Q: What does PBEsol give for tetragonal Fe2SmC2 (I4/mmm, tetragonal)?
A: The unit-cell parameter a is 3.417 Å, the lattice constant c is 9.874 Å, the mass per unit volume is 8.241 g cm⁻³, the average distance from each atom to its closest neighbor is 2.105 Å, the d_min(Fe–first shell) is 1.902 Å and the maximum distance from Fe to its first-shell neighbors is 1.902 Å.

Q: What does r2SCAN give for tetragonal ZnPt3Sr2Sb4 (P-4m2, tetragonal)?
A: The unit-cell parameter a is 4.651 Å, the lattice constant c is 10.90 Å, the mass per unit volume is 9.245 g cm⁻³ and the average distance from each atom to its closest neighbor is 2.846 Å.

Q: What does r2SCAN give for hexagonal Ni6HfGe6 (P6/mmm, hexagonal) (+1.5% (0001) biaxial strain)?
A: The unit-cell parameter a is 5.144 Å, the lattice constant c is 7.663 Å, the mass per unit volume is 9.138 g cm⁻³, the average distance from each atom to its closest neighbor is 2.441 Å, the d_min(Ni–first shell) is 2.420 Å and the maximum distance from Ni to its first-shell neighbors is 2.664 Å.

Task: estimate the r2SCAN result for Hf9Ni11 (I4/m) (at 2 GPa).
Answer: unit-cell parameter a 9.771 Å, lattice constant c 6.358 Å, mass per unit volume 12.32 g cm⁻³, average distance from each atom to its closest neighbor 2.602 Å, d_min(Ni–first shell) 2.579 Å and maximum distance from Ni to its first-shell neighbors 3.074 Å
As measured, Hf9Ni11 (I4/m) at ambient pressure has a = 9.801, c = 6.532 Å (polycrystal, powder XRD).

Task: estimate the r2SCAN result for Sr2Au6In (Fm-3m).
Answer: unit-cell parameter a 9.514 Å, mass per unit volume 11.35 g cm⁻³ and average distance from each atom to its closest neighbor 2.865 Å

Task: estimate the r2SCAN result for hexagonal GaPdY (P-62m, hexagonal) (-0.8% (0001) biaxial strain).
Answer: unit-cell parameter a 7.277 Å, lattice constant c 3.816 Å, mass per unit volume 7.546 g cm⁻³, average distance from each atom to its closest neighbor 2.763 Å, d_min(Y–first shell) 2.913 Å and maximum distance from Y to its first-shell neighbors 3.228 Å

Task: estimate the HSE06 result for orthorhombic ordered Ba0.5Sr0.5Se0.75Te0.25 (Pmmm, orthorhombic) (-1% (001) biaxial strain).
Answer: unit-cell parameter a 4.613 Å, b-axis length 6.486 Å, lattice constant c 9.409 Å, mass per unit volume 4.804 g cm⁻³, average distance from each atom to its closest neighbor 3.230 Å and d_min(Ba–first shell) 3.209 Å

Task: estimate the r2SCAN result for hexagonal Ni3W (P63/mmc, hexagonal) (+2.4% (11-20) biaxial strain).
Answer: unit-cell parameter a 5.108 Å, lattice constant c 4.342 Å, mass per unit volume 12.45 g cm⁻³, average distance from each atom to its closest neighbor 2.472 Å, d_min(Ni–first shell) 2.469 Å and maximum distance from Ni to its first-shell neighbors 2.629 Å

Task: estimate the PBEsol result for monoclinic Cu2MgSiS2Se2 (C2, monoclinic).
Answer: unit-cell parameter a 11.73 Å, b-axis length 5.515 Å, lattice constant c 5.530 Å, mass per unit volume 4.194 g cm⁻³, average distance from each atom to its closest neighbor 2.256 Å and angle between the a and c axes of the conventional cell 117.3 degrees

Q: What does PBEsol give for monoclinic FeCo (C2/m, monoclinic) (-1.5% (001) biaxial strain)?
A: The unit-cell parameter a is 8.651 Å, the b-axis length is 2.389 Å, the lattice constant c is 4.218 Å, the mass per unit volume is 9.855 g cm⁻³, the average distance from each atom to its closest neighbor is 2.346 Å and the d_min(Co–first shell) is 2.346 Å.
Experimentally, unstrained FeCo (wairauite, Pm-3m) has a density of 8.23 g/cm³ (calculated from X-ray cell).

Q: What does r2SCAN give for rhombohedral Zn4PbTe5 (R-3m, rhombohedral)?
A: The unit-cell parameter a is 4.141 Å, the lattice constant c is 51.41 Å, the mass per unit volume is 7.220 g cm⁻³, the average distance from each atom to its closest neighbor is 2.901 Å, the d_min(Pb–first shell) is 3.182 Å and the maximum distance from Pb to its first-shell neighbors is 3.182 Å.

Q: What does r2SCAN give for Ti4PtGa (I422) (+2.4% biaxial strain in the (110) plane)?
A: The unit-cell parameter a is 6.225 Å, the lattice constant c is 5.230 Å, the mass per unit volume is 7.490 g cm⁻³, the average distance from each atom to its closest neighbor is 2.665 Å, the d_min(Ti–first shell) is 2.664 Å and the maximum distance from Ti to its first-shell neighbors is 2.728 Å.

Q: What does r2SCAN give for ScZrN (P-6m2)?
A: The unit-cell parameter a is 3.192 Å, the lattice constant c is 10.85 Å, the mass per unit volume is 5.208 g cm⁻³ and the average distance from each atom to its closest neighbor is 2.374 Å.

Task: estimate the HSE06+D3 result for monoclinic ordered ZrSe1.5Te0.5 (C2/m, monoclinic) (+1% strain applied along the [010] axis).
Answer: unit-cell parameter a 14.58 Å, b-axis length 3.873 Å, lattice constant c 13.20 Å, mass per unit volume 5.473 g cm⁻³, average distance from each atom to its closest neighbor 2.703 Å and d_min(Te–first shell) 2.892 Å

Task: estimate the PBEsol result for trigonal ZnHg2Cd3S6 (P3m1, trigonal).
Answer: unit-cell parameter a 4.072 Å, lattice constant c 20.08 Å, mass per unit volume 5.738 g cm⁻³ and average distance from each atom to its closest neighbor 2.478 Å

Q: What does HSE06 give for monoclinic ordered PbS0.25Se0.5Te0.25 (P2/m, monoclinic)?
A: The unit-cell parameter a is 7.612 Å, the b-axis length is 4.395 Å, the lattice constant c is 7.611 Å, the mass per unit volume is 7.931 g cm⁻³ and the average distance from each atom to its closest neighbor is 3.075 Å.